DFT results

Experiment gives SnF2 (P212121) a volume of 18.11 Å³/atom (diffraction). Calculations on γ-SnF2 (P41212) with PBEsol yield a volume of 17.5 Å³ per atom.

Calculations on Nb2CN(100) surface (Imm2) (7.4 Å film) with PBEsol yield a density of states within about 0.2 eV of the Fermi level of 0.714 states/eV per atom.

Calculations on W2S3Te (Pmc21) with r2SCAN+rVV10 yield a calculated smallest direct gap of 1.459 eV.

Calculations on the (100) surface of La3Sc (Imm2) (7.2 Å film) with AM05 (remark: doubtful: it includes the strain energy of another functional's geometry) yield a surface energy of 1.03 J/m².

Calculations on the neutral Te vacancy (V_Te) in vacancy-ordered double perovskite rubidium hexachlorotellurate (36-atom cell, from the pure elements) with PBE yield a defect formation energy of 6.58 eV.

Calculations on TiPdSi2(100) surface (Pmn21) (5.9 Å film) with PBEsol yield a mean distance to the nearest neighbour of 2.487 Å, a distance between the film's outermost nuclei of 4.145 Å and a shortest distance between two atoms of 2.434 Å.

Calculations on InAlN2 (Pna21) with PET-MAD-S 1.6 (machine-learned potential) yield a volume of 12.7 Å³ per atom.

With PBE+D3(BJ), we obtain for substitutional Br (Br_Te) in trigonal tellurium (P3221) (under +1% of biaxial strain in the (0001) plane, 1 in 27) (remark: doubtful: the k-mesh, or the interpolation on it, may be too coarse) a lattice constant c of 6.050 Å, a mean distance from the doped site to its 2 nearest neighbours of 3.150 Å and a change in volume per atom of 0.667 %.

With PBE, we obtain for Cu2TlTe2(100) surface (I4/mmm) (3.9 Å film) a density of states within about 0.2 eV of the Fermi level of 0.469 states/eV per atom.

With optB86b-vdW, we obtain for Sn2Pt2S2SbSe5 (Cm) (far pair) (remark: doubtful: it includes the strain energy of another functional's geometry) an interaction energy of the pair (negative for attraction) of 0.650 eV.

Calculations on the (11-20) surface of Mg2CdZnS4 (P3m1) (4.0 Å film) with PBE yield a surface energy of 0.36 J/m².

Calculations on a neutral Ga vacancy in Mn2GaAlSn2 (P4mm) (24-atom cell, from the pure elements) with PBEsol yield a defect formation energy of 1.33 eV.